DFT results

formula  symmetry  method  remark  formation energy from the elements [eV per atom]  experiment
CuSe₂ (copper diselenide)  Pnnm, no. 58  DFT (PBEsol)  doubtful: it includes the strain energy of another functional's geometry  -0.1  formation enthalpy -0.1358 eV/atom (powder, 298.15 K, EMF)